Within r2SCAN, KNaSr2Cl6 (space group R3, rhombohedral) (+2.25% uniaxial strain along [11-20], other dimensions held) (remark: doubtful) is found to have a hole mass (harmonic mean over directions) of 1.731 m_e.

LuInCl2Br4 (space group C2) was studied in B1WC, where its calculated band gap equals 3.97 eV.

TiMoSe4 (space group Cmm2) was studied in SCAN+rVV10, where its formation energy equals -0.83 eV/atom.

Within GLLB-SC, Y6WS12 (space group R-3, rhombohedral) (-2.4% biaxial strain in the (0001) plane) is found to have a mean electron effective mass of 0.84 m_e.

CoReS4 (space group Cmmm, orthorhombic) was studied in LDA, where its density of states within about 0.2 eV of the Fermi level equals 0.900 states/eV per atom.

Within r2SCAN, In2Al5As6Sb (space group R3m, rhombohedral) (-0.75% uniaxial strain along [1-100]) is found to have a mean transverse strain of 0.184 %.

Within HSE06, LiGaSTe (space group Cc, monoclinic) is found to have a calculated band gap of 3.04 eV.

PdNi2InSb (space group P3m1, trigonal) was studied in LDA, where its density of states within about 0.2 eV of the Fermi level equals 0.552 states/eV per atom.

HfCo2Sn (space group Pm-3m, cubic) was studied in PBEsol (remark: doubtful), where its mean distance to the nearest neighbour equals 2.654 Å.

Within HSE06, KCuBi2O2Se2 (space group P-4m2, tetragonal) is found to have a calculated smallest direct gap of 1.635 eV.

Rb2CaMgSb2 (space group P-4m2) was studied in evGW0@r2SCAN, where its calculated smallest direct gap equals 2.267 eV.

C34H54Se2 (space group P-1, triclinic) was studied in LDA, where its calculated smallest direct gap equals 2.589 eV.

Within HSE06+D3(BJ), NbMo2Se4Te2 (space group P-6m2, hexagonal) (+0.8% uniaxial strain along [11-20]) is found to have a largest spin moment on one atom of 0.333 μB.

Fe2C (space group I4/mcm) was studied in BLYP, where its net magnetic moment equals 1.17 μB/atom. Experimentally, Fe2C (χ, C2/c) has a saturation moment per atom of 1.17 μB.

Within PET-MAD-S 1.6 (machine-learned potential), PbFCl-type LaSF (+0.5% biaxial strain in the (001) plane) is found to have a volume of 19.2 Å³/atom. In the lab, unstrained LaSF (P4/nmm) shows a volume of 19.09 Å³/atom (diffraction).

Sc2Ni11AuIn2 (space group I4/mmm, tetragonal) was studied in MGGAC, where its net magnetic moment equals 0.14 μB/atom.

La2Ni3ZnSb4 (space group P-4m2, tetragonal) (+1% uniaxial strain along [110]) was studied in r2SCAN (remark: doubtful: the average over energy may be far from the value at the Fermi level itself, and can even change the other way), where its density of states within about 0.2 eV of the Fermi level equals 0.369 states/eV per atom.

Within LDA, SnSi8C (space group R3m, rhombohedral) (at 3 GPa) (remark: doubtful) is found to have a density of states within about 0.2 eV of the Fermi level of 0.140 states/eV per atom.

Rb2SnBrI3 (space group I4mm, tetragonal) was studied in HSE06, where its density equals 3.576 g/cm³, its mean distance to the nearest neighbour equals 3.156 Å, its lattice constant a equals 6.207 Å, its lattice constant c equals 18.08 Å and its mean distance from the Rb site to its first shell of neighbours equals 4.024 Å.

Mo2V2C3 (space group R3m, rhombohedral) (at 8 GPa) was studied in PBEsol, where its density of states within about 0.2 eV of the Fermi level equals 0.557 states/eV per atom.

C40 VSi2 was studied in r2SCAN, where its elastic constant C33 equals 476.0 GPa, its elastic constant C44 equals 146.3 GPa, its Poisson's ratio (Hill average) equals 0.166, its longitudinal speed of sound in a polycrystal equals 9.249 km/s, its transverse speed of sound in a polycrystal equals 5.854 km/s and its elastic Debye temperature equals 826.1 K. In experiments on it, the C33 is 422.3 GPa (experimental value quoted from Chu et al. 1996), the C44 is 135.7 GPa (experimental value quoted from Chu et al. 1996), the Poisson's ratio is 0.167, the longitudinal speed of sound is 8.757 km/s (ultrasonic), the transverse speed of sound is 5.535 km/s (ultrasonic) and the Debye temperature is 665 K (calorimetric, low-temperature specific heat).

Within rVV10, CO2 (space group P42/mnm) (at 0.5 GPa) is found to have a calculated band gap of 6.24 eV.

CdNi2 (space group Pnma, orthorhombic) was studied in r2SCAN+rVV10, where its net magnetic moment equals 0.14 μB/atom.

AsCl3 (space group R-3, rhombohedral) was studied in LDA (remark: without LO-TO splitting), where its highest zone-center phonon frequency equals 360 cm-1.

Within r2SCAN+rVV10, SbPbF7 (space group P-1, triclinic) (at 1 GPa) is found to have a lattice constant a of 4.651 Å, a lattice constant b of 7.311 Å, a lattice constant c of 7.489 Å, a density of 6.462 g/cm³, a mean distance to the nearest neighbour of 1.979 Å and a shortest distance from Sb to its first shell of neighbours of 1.882 Å.

PdNi4Cu4In3 (space group P3m1, trigonal) was studied in r2SCAN-L, where its calculated band gap equals 0.00 eV.

MoCo2Ti (space group I4/mmm, tetragonal) (at 2.5 GPa) was studied in MS0, where its density of states within about 0.2 eV of the Fermi level equals 1.111 states/eV per atom and its mean Fermi velocity equals 3.376 10⁵ m/s.

Within rev-vdW-DF2, GeSeTe (space group P1, triclinic) (remark: without LO-TO splitting) is found to have a highest zone-center phonon frequency of 261 cm-1.

Within r2SCAN+SOC, Sc5SeS4 (space group Immm) is found to have a density of states within about 0.2 eV of the Fermi level of 0.546 states/eV per atom.

Within PET-OMAD-S+D3(BJ) (machine-learned potential), In4ZrTe4 (space group P-1, triclinic) is found to have a volume of 27.7 Å³/atom.

Within HSE06, CaHfCl6 (space group R-3, rhombohedral) is found to have a calculated smallest direct gap of 5.568 eV, a shear modulus (Hill average) of 11.28 GPa, a Young's modulus (Hill average) of 26.37 GPa, an elastic constant C11 of 25.08 GPa, an elastic constant C12 of 0.04 GPa and an elastic constant C13 of 10.74 GPa.

BaAgAsS4 (space group I-4, tetragonal) was studied in SevenNet-0 (machine-learned potential), where its volume equals 30.8 Å³/atom.